Q: What does r2SCAN give for HgGePAs (I2₁2₁2₁)?
A: The volume is 24 Å³/atom.

Task: estimate the r²SCAN+SOC result for Sc4As3S (Cmmm).
Answer: volume 20 Å³/atom

Q: What does r2SCAN give for Al₃GaAsSb₃ (R3m)?
A: The volume is 28 Å³/atom.

Task: estimate the PET-OMAD-S (machine-learned potential) result for HfGe (P2₁/m).
Answer: volume 18 Å³/atom

Task: estimate the PBEsol result for chalcopyrite TlAgSe₂ (I4̄2d) (-0.75% equibiaxial strain in (100)).
Answer: volume 28 Å³/atom
Experimentally, unstrained TlAgSe2 (P-31m) has a volume of 28.01 Å³/atom (diffraction).

Q: What does LDA give for Ag₂PdY₃ (P3̄m1)?
A: The volume is 21 Å³/atom.

Task: estimate the TPSS result for CaKCsBrI₃ (Imm2).
Answer: volume 48 Å³/atom

Q: What does SevenNet-l3i5 (machine-learned potential) give for GaIn₆P₄As₃ (R3m)?
A: The volume is 27 Å³/atom.

Q: What does optB88-vdW give for orthorhombic potassium cyanide (Pmmn)?
A: The volume is 22 Å³/atom.

Task: estimate the LDA result for ZnCd₃S₃Te (Pm) (-0.5% equibiaxial strain in (010)).
Answer: volume 25 Å³/atom

Task: estimate the r2SCAN result for AlIn₃N₂Sb₂ (Pm).
Answer: volume 20 Å³/atom

Task: estimate the PBEsol result for stannite CZTSe (-1% equibiaxial strain in (110)).
Answer: volume 22 Å³/atom
Experiment gives unstrained Cu2ZnSnSe4 (I-42m) a volume of 22.93 Å³/atom (diffraction).